Calculated properties

formula, space group, observed, method, volume at 300 K with vibrations by a learned potential [Å³ per atom]
Ag2HfTe3, C2/m, -, "a learned potential, at 300 K with vibrations, on a structure that the potential relaxed and DFT didn't", 27.34
N₂Ti₅, "C2/c, no. 15", -, "a learned potential, at 300 K with vibrations, on a structure that the potential relaxed and DFT didn't", 13.19
C₅Hf₆, "C2/m, no. 12", -, "a learned potential, at 300 K with vibrations, on a structure that the potential relaxed and DFT didn't", 13.72
MoPt₃Si₄, "Pnma, no. 62", "volume = 14.63 Å³/atom (293 K, diffraction)", "a learned potential, at 300 K with vibrations, on a structure that the potential relaxed and DFT didn't", 14.64
C₄Ti₂V₃, "C2/m, no. 12", -, "a learned potential, at 300 K with vibrations, on a structure that the potential relaxed and DFT didn't", 10.29
CrB4, Pnnm, CrB4 (Immm): volume = 7.45 Å³/atom (diffraction), "a learned potential, at 300 K with vibrations, on a structure that the potential relaxed and DFT didn't", 7.40
Mg₂Rh₃Ti, "Cmmm, no. 65", -, "a learned potential, at 300 K with vibrations, on a structure that the potential relaxed and DFT didn't", 14.59
Eu₃InO, "Pm-3m, no. 221", -, "a learned potential, at 300 K with vibrations, on a structure that the potential relaxed and DFT didn't", 26.67